Computed values

Task: estimate the TASK result for InI in Cmcm.
Answer: calculated band gap 2.62 eV

Q: What does HSE give for CdZn2Ga in P4/mmm (on the lattice of AuZn2Ga)?
A: The calculated band gap is 0.00 eV.

Task: estimate the DD-r²SCANH result for Ba2ScTaO6 in I4/mmm (on the lattice of Ba2YTaO6).
Answer: calculated band gap 5.33 eV
As measured, unstrained Ba2ScTaO6 (Fm-3m) has a band gap of 4.66 eV (powder, diffuse reflectance).

Task: estimate the GGA-PBEsol result for Pd10ZnIn in C2/m.
Answer: calculated band gap 0.00 eV

Q: What does HSE12 give for BaTiP2O8 in P-3m1?
A: The calculated band gap is 4.69 eV.
As measured, BaTiP2O8 (phase not stated) has a band gap of 3.8 eV (298 K).

Task: estimate the HSE12s result for GaAlSe5 in I-4 (pressurized to 2 GPa).
Answer: calculated band gap 2.36 eV

Q: What does DD-PBE0 give for ordered ZnS0.5Te0.5 in P-4m2 (+0.8% axial strain in the [001] direction)?
A: The calculated band gap is 1.76 eV.
Measurements on unstrained ZnS0.5Te0.5 (alloy) find a band gap of 2.36 eV.

Q: What does HSE give for Y3Sc2Ga2N7 in R-3m (on the lattice of Y3Sc2Al2N7)?
A: The calculated band gap is 1.37 eV.

Task: estimate the GGA-PBEsol result for InLiNa2BrCl5 in P1.
Answer: calculated band gap 3.50 eV

Task: estimate the GGA-PBEsol result for Cd2LaMg in R-3m (using the MgLaAg2 cell parameters).
Answer: calculated band gap 0.00 eV

Q: What does GGA-PBEsol give for PtMgPb3Te5 in R3m?
A: The calculated band gap is 0.00 eV.

Q: What does WC give for BC8 Si (pressurized to 2 GPa)?
A: The calculated band gap is 0.00 eV.
In experiments on Si (Ia-3) at ambient pressure, the band gap is 0.03 eV (far-infrared transmission).

Task: estimate the PBEsol+D3(BJ) result for InHg2AgSe3S in Cm.
Answer: calculated band gap 0.00 eV

Task: estimate the PBEsol+SOC result for Pt2Nb in Immm (using the NbCo2 cell parameters).
Answer: calculated band gap 0.00 eV

Q: What does HSE give for Rh2LaB2C in I4/mmm?
A: The calculated band gap is 0.00 eV.

Q: What does M06 give for In2GaAlP4 in Cm (-3.6% biaxial strain in the (100) plane)?
A: The calculated band gap is 2.28 eV.
In experiments on unstrained Al0.25Ga0.25In0.5P (alloy, F-43m), the band gap is 2.25 eV (disordered alloy, at direct-indirect crossover composition).

Q: What does HISS+SOC give for AlAu2Zn in P6_3/mmc?
A: The calculated band gap is 0.00 eV.

Task: estimate the PBEsol+U result for Cd4ZnS4Se in R3m (+3.6% biaxial strain in the (0001) plane, other dimensions held).
Answer: calculated band gap 0.82 eV

Q: What does RS-DDH give for ScCuSe2 in P-421m (on the lattice of ScCuS2)?
A: The calculated band gap is 1.35 eV.

Task: estimate the HSE result for HgMgSeTe in Cm.
Answer: calculated band gap 0.62 eV

Task: estimate the HISS result for NiPtGe2Si2 in R-3m (+1.2% axial strain in the [0001] direction).
Answer: calculated band gap 0.00 eV

Task: estimate the HSE result for GaRh2LaGe in I4mm.
Answer: calculated band gap 0.00 eV

Task: estimate the PBEsol+DMFT result for NiS2 in P-3m1.
Answer: calculated band gap 0.00 eV
When NiS2 (Pa-3) is measured, the band gap is 0.27 eV.

Task: estimate the DD-PBE0 result for orthorhombic GaLaO3 in Pnma.
Answer: calculated band gap 5.90 eV
Measurements on GaLaO3 (Pnma) find a band gap of 4.4 eV (orthorhombic perovskite).